DFT results

orthorhombic Mn$_{5}$Ni$_{6}$Si [Immm, No. 71] by r2SCAN → mass density 7.497 g/cc, mean NN distance 2.468 angstrom, cell length a 3.926 angstrom, b 6.272 angstrom, c lattice constant 11.78 angstrom, mean Ni-site bond distance (CN = 8) 2.515 angstrom
Ba3LaTa4Ir4 [I4mm] by r2SCAN → ΔH$_{f}$ -0.4 eV per atom
mu-Nb$_{6}$Co$_{7}$ [R$\bar{3}$m, No. 166], +1% uniaxial strain along [0001] by PBEsol → cell volume per atom 13 Å³/atom
trigonal Rh$_{3}$Zn$_{2}$Sb [P$\bar{3}$m1, No. 164], -2.4% uniaxial strain along [11-20] by PBEsol → cell volume per atom 14 Å³/atom
trigonal Pt$_{3}$Ir$_{2}$Co$_{5}$ [P3m1, No. 156], +0.75% biaxial strain in the (0001) plane by r2SCAN → cell volume per atom 13 Å³/atom
KInCl3 [R-3] by N12 → frequency of the lowest Γ-point optical mode (negative values denote imaginary frequencies) 45.30 cm^-1, mean high-frequency relative permittivity 3.076, long-wavelength refractive index n$_{∞}$ averaged over polarisation directions 1.754
hexagonal Li$_{4}$IrAuIn$_{2}$ [P$\bar{6}$m2, No. 187] by PET-MAD-S 1.6 (machine-learned potential) (remark: without LO-TO splitting) → maximum zone-center phonon frequency (no LO-TO splitting) 424 cm^-1
rock salt SnSe [Fm$\bar{3}$m, No. 225] by AM05 → cell volume per atom 27 Å³/atom; vs expt.: volume = 27.27 Å³/atom (diffraction)
cubic TiRu$_{3}$ [Pm$\bar{3}$m, No. 221] by HSE06 → cell volume per atom 14 Å³/atom
PbSnHgSe3 [P21/m] by mBJ → conduction-band effective mass 0.27 m₀
orthorhombic Ba$_{2}$SrZr$_{3}$O$_{9}$ [Pmm2, No. 25] by rigid-ion Morse (force field) (remark: doubtful) → frequency of the lowest Γ-point optical mode (negative values denote imaginary frequencies) 69.75 cm^-1
monoclinic TeSO$_{4}$ [C2/c, No. 15] by HSE06+D3 (remark: doubtful) → conduction-band effective mass 2.03 m₀
HgSnS [P3m1] by TASK → harmonic mean of the directional hole effective masses 0.623 m₀
Sn4GeTe5 [R-3m] by PET-OMat-S (machine-learned potential) (remark: without LO-TO splitting) → maximum zone-center phonon frequency (no LO-TO splitting) 143 cm^-1
tetragonal Ag$_{7}$Cu [P4/mmm, No. 123] by HSE06 (remark: doubtful: it includes the strain energy of another functional's geometry) → ΔH$_{f}$ 0.0 eV per atom
cubic RbVBr$_{6}$ [F$\bar{4}$3m, No. 216] by HSE06 → photon energy at which the absorption coefficient reaches 10 μm⁻¹ 1.803 eV, reflectance (589 nm) 30.35 %, n(589 nm) 2.167, extinction coefficient κ (λ = 589 nm) 1.554, n(193 nm) 0.993, extinction coefficient κ (λ = 193 nm) 0.945
ilmenite-type ZnSiO$_{3}$, +1% biaxial strain in the (10-10) plane by r2SCAN → calculated E$_{gap}$ 4.5 eV
rhombohedral SrBi$_{2}$PbO$_{6}$ [R3, No. 146] by SCAN → ΔH$_{f}$ -1.6 eV per atom
trigonal Ca$_{3}$Ga$_{3}$Si$_{2}$SbO$_{14}$ [P321, No. 150] by r2SCAN → conduction-band effective mass 0.46 m₀
orthorhombic Mo$_{3}$RuCN [Imm2, No. 44] by r2SCAN → cell volume per atom 12 Å³/atom
rhombohedral MgZnSn$_{2}$O$_{6}$ [R3, No. 146] by MACE-MPA-0 (machine-learned potential) → compression modulus 167 GPa
trigonal CaV$_{2}$O$_{6}$ [P$\bar{3}$1m, No. 162] by TM → cell volume per atom 12 Å³/atom
hexagonal LiICl$_{2}$ [P6$_{3}$/mmc, No. 194], at 1 GPa by rSCAN → cell volume per atom 26 Å³/atom
hexagonal KTaSe$_{2}$ [P6$_{3}$/mmc, No. 194] by HSE06 → cell volume per atom 22 Å³/atom
monoclinic Hf$_{2}$InTe$_{4}$ [P2/m, No. 10] by r2SCAN → cell volume per atom 34 Å³/atom
tetragonal Ta$_{4}$Ir$_{5}$P$_{5}$ [I$\bar{4}$, No. 82], at 2 GPa by r2SCAN (remark: doubtful) → harmonic mean of the directional hole effective masses 2.172 m₀
hexagonal VCrP [P$\bar{6}$2m, No. 189], on the lattice of TiCrP by HSE06 → density of electronic states g(E) within roughly 0.2 eV on either side of the Fermi level 0.485 states/eV per atom
cubic Zr$_{4}$Ag$_{3}$Pt$_{5}$Sn$_{4}$ [P$\bar{4}$3m, No. 215] by LDA (remark: doubtful: it includes the strain energy of another functional's geometry) → ΔH$_{f}$ -0.6 eV per atom
hexagonal V [P6$_{3}$/mmc, No. 194] by MS0 → density of electronic states g(E) within roughly 0.2 eV on either side of the Fermi level 1.596 states/eV per atom, average electron speed at the Fermi level 2.391 10⁵ m/s
InB3N2P2 [Pmm2] by TM (remark: doubtful: it includes the strain energy of another functional's geometry) → ΔH$_{f}$ 0.1 eV per atom
orthorhombic Cs$_{2}$Cu$_{2}$ZrTe$_{4}$ [C222, No. 21], -2.25% biaxial strain in the (001) plane by PET-OMat-S (machine-learned potential) → strain energy 4.989 meV atom⁻¹, average in-plane stress (tensile positive) -1.074 GPa
hexagonal Ta$_{3}$MoCo$_{3}$Al [P$\bar{6}$m2, No. 187] by PBEsol → density of electronic states g(E) within roughly 0.2 eV on either side of the Fermi level 0.821 states/eV per atom